CoIrNi2Si4 (space group Pm), biaxially strained by +2.4% in the (001) plane by PBEsol -> average volume per atom 12.7 Å^3/atom
ordered Ga0.6Al0.4N (space group R3m) by r2SCAN -> average volume per atom 11.0 Å^3/atom
tantalum(V) oxide (space group Pmmn), biaxially strained by +1.5% in the (001) plane by PET-MAD-S 1.6 (machine-learned potential) -> average volume per atom 14.2 Å^3/atom [experimental value: unstrained Ta2O5 (Pmmm): volume = 12.73 Å³/atom (diffraction)]
Co (space group Fm-3m), started as fcc by LDA -> average volume per atom 10.1 Å^3/atom [experimental value: volume = 11.17 Å³/atom (diffraction)]
Ba2HfO6Pb (space group P4/mmm) by PBEsol -> average volume per atom 14.9 Å^3/atom
O6Si2Zr (space group C222), uniaxially strained by -1% along [010] by PBEsol -> average volume per atom 17.1 Å^3/atom
Al6As5Sb (space group Cm) by GFN1-xTB (tight binding) -> average volume per atom 22.2 Å^3/atom
tantalum monocarbide (space group F-43m) by optB88-vdW -> average volume per atom 14.0 Å^3/atom [experimental value: TaC (Fm-3m): volume = 11.04 Å³/atom (diffraction)]
GeN4Si2 (space group Pm) by PET-OMAD-S (machine-learned potential) -> average volume per atom 11.1 Å^3/atom
ilmenite-type zinc metatitanate, biaxially strained by -2.4% in the (11-20) plane by PBEsol -> average volume per atom 10.0 Å^3/atom
In (space group Pm-3m) by PBEsol -> average volume per atom 27.3 Å^3/atom [experimental value: In (I4/mmm): volume = 25.49 Å³/atom (diffraction)]
NbO8Ta2Ti (space group Immm) by optB88-vdW -> average volume per atom 11.7 Å^3/atom